Simulation summary

MoGeC2 (R3m) was studied in PET-MAD-S 1.6 (machine-learned potential), where its cell volume per atom equals 12.5 Å³ per atom.
hexagonal MoP was studied in DFT-PBE, where its cell volume per atom equals 14.6 Å³ per atom. Measurements on it find a volume of 14.35 Å³/atom (diffraction).
GaBAs$_{2}$ (#115) (-3.6% [110] uniaxial strain) was studied in DFT-PBEsol, where its strain averaged over the two transverse directions equals 1.146 %.
Within Stillinger-Weber (force field), CdTe (+1.6% [110] uniaxial strain) is found to have a cell volume per atom of 34.7 Å³ per atom. Experimentally, unstrained CdTe (F-43m) has a volume of 34.01 Å³/atom (diffraction).
Within DFT-r2SCAN, CdCu$_{2}$S$_{2}$ (#139) is found to have an enthalpy of formation of -0.21 eV atom⁻¹.
Within DFT-PBEsol, ordered K$_{0.75}$Li$_{0.25}$Br (#221) is found to have a relative permittivity ε$_{r}$ (electronic contribution, averaged over directions) of 2.767, a directionally averaged long-wavelength refractive index of 1.663 and a n$_{e}$ − n$_{o}$ of 0.000.
Within DFT-r2SCAN, B2 HfRu (Pm-3m) (remark: doubtful) is found to have a mean Fermi speed of 6.930 10⁵ m/s.
Within DFT-PBE, ordered In$_{0.5}$Al$_{0.5}$N (#156) (+0.8% isotropic strain within the (0001) plane) is found to have a cell volume per atom of 13.4 Å³ per atom.